When Pd$_{2}$Te [P6$_{3}$/mmc, No. 194] is calculated with DFT (LDA), the energy of formation is -0.26 eV/atom.
When Li2TiCrSe4 [P2/m] is calculated with DFT (LDA) (remark: doubtful: it includes the strain energy of another functional's geometry), the energy of formation is -0.95 eV/atom.
When FeNiCo$_{6}$Al$_{4}$ [Pmmm, No. 47] (superlattice period 2 + 2) is calculated with DFT-r2SCAN (remark: doubtful: it includes the strain energy of another functional's geometry), the energy of formation is -0.37 eV/atom.
We ran DFT (LDA) on VSb [P6/mmm, No. 191] (remark: doubtful: it includes the strain energy of another functional's geometry) and found that its energy of formation is -0.13 eV/atom.
When MnCo$_{2}$Ga$_{4}$ [P4/mmm, No. 123] is calculated with DFT (LDA) (remark: doubtful: it includes the strain energy of another functional's geometry), the energy of formation is -0.27 eV/atom.
We ran MACE-MPA-0 (machine-learned potential) on CsRbKCu3AsP [R3m] (1 + 1 superlattice) and found that its energy of formation is -0.25 eV/atom.
When SiSe2 [I-42d] is calculated with PET-MAD-S 1.6 (machine-learned potential), the energy of formation is -0.51 eV/atom. In the lab, SiSe2 (Ibam) shows a formation enthalpy of -180 kJ/mol, or -0.61 eV/atom (298 K, thermochemical tables).
When YZn2AlGa [P4/nmm] (1 + 1 superlattice) is calculated with DFT-PBEsol, the energy of formation is -0.46 eV/atom.
We ran DFT-PBEsol on TiCoRhSi [Cmmm] (2 + 2 superlattice) and found that its energy of formation is -0.79 eV/atom.
We ran DFT-r2SCAN on Zn₂YLaAs₂O₂ [P4mm] (superlattice period 1 + 1) and found that its energy of formation is -2.08 eV/atom.
We ran DFT-r2SCAN on Zn$_{2}$SiGeP$_{4}$ [Pm, No. 6] (superlattice period 1 + 1) and found that its energy of formation is -0.23 eV/atom.
When W$_{8}$CoNi [P4/m, No. 83] (superlattice period 1 + 1) is calculated with DFT-PBEsol, the energy of formation is 0.21 eV/atom.
When FeRhPt [I4mm] is calculated with PET-OMat-S (machine-learned potential) (remark: not the ground state), the energy of formation is -0.12 eV/atom.
When CoPdSi$_{2}$ [P2$_{1}$, No. 4] is calculated with LAK (remark: doubtful: it includes the strain energy of another functional's geometry), the energy of formation is -0.10 eV/atom.
When BaAg$_{2}$ZnSi [Imm2, No. 44] is calculated with DFT-r2SCAN, the energy of formation is -0.18 eV/atom.
When Ta6AgAu [P4/mmm] (2 + 2 superlattice) is calculated with BEEF-vdW, the energy of formation is 0.13 eV/atom.
We ran RPA@r2SCAN on Ta$_{2}$GaC [R3m, No. 160] and found that its energy of formation is -0.60 eV/atom.
When PdB [Pnma, No. 62] is calculated with AM05 (remark: doubtful: it includes the strain energy of another functional's geometry), the energy of formation is -0.08 eV/atom.
When CoRuNiAl [P4/nmm, No. 129] (superlattice period 1 + 1) is calculated with DFT-r2SCAN (remark: doubtful: it includes the strain energy of another functional's geometry), the energy of formation is -0.20 eV/atom.
We ran DFT-r2SCAN on L12 Pt3Pb [Pm-3m] and found that its energy of formation is -0.12 eV/atom.
When Fe$_{6}$SiGe [Pm$\bar{3}$, No. 200] (superlattice period 1 + 1) is calculated with DFT-HSE06 (remark: doubtful), the energy of formation is -0.16 eV/atom.
When Zr$_{2}$TeSe [Pmc2$_{1}$, No. 26] is calculated with DFT-PBEsol, the energy of formation is -1.11 eV/atom.
We ran DFT-r2SCAN on Pt$_{2}$B [Pnnm, No. 58] and found that its energy of formation is -0.29 eV/atom.
When Zr$_{3}$Ti$_{3}$Sn$_{2}$ [P$\bar{6}$m2, No. 187] (superlattice period 1 + 1) is calculated with DFT-PBEsol, the energy of formation is -0.34 eV/atom.
We ran AM05 on ZrTiTa$_{2}$V$_{4}$Ge$_{4}$ [Pmm2, No. 25] (superlattice period 1 + 1) (remark: doubtful: it includes the strain energy of another functional's geometry) and found that its energy of formation is -0.56 eV/atom.
We ran DFT-r2SCAN on A-type Lu$_{2}$O$_{3}$ and found that its energy of formation is -3.81 eV/atom. In experiments on Lu2O3 (Ia-3), the formation enthalpy is -1878.2 kJ/mol (298.15 K).
When HfTiFe$_{4}$Al$_{2}$ [P4/mmm, No. 123] (superlattice period 1 + 1) is calculated with PET-OMat-S (machine-learned potential), the energy of formation is -0.40 eV/atom.
When ScInAl$_{2}$Sb$_{4}$ [P3m1, No. 156] (superlattice period 1 + 1) is calculated with MS0 (remark: doubtful: it includes the strain energy of another functional's geometry), the energy of formation is -0.16 eV/atom.
When Hf$_{3}$Al [Pmmn, No. 59] is calculated with DFT-PBEsol, the energy of formation is -0.22 eV/atom.
We ran DFT-PBEsol on Zr$_{2}$PdAuGa$_{2}$ [P$\bar{6}$m2, No. 187] (superlattice period 1 + 1) and found that its energy of formation is -0.71 eV/atom.
We ran WC on LaYMgAl [P4mm, No. 99] (remark: doubtful: it includes the strain energy of another functional's geometry) and found that its energy of formation is -0.24 eV/atom.
When NbMoS$_{4}$ [R$\bar{3}$m, No. 166] (superlattice period 1 + 1) is calculated with DFT-r2SCAN (remark: doubtful: it includes the strain energy of another functional's geometry), the energy of formation is -0.89 eV/atom.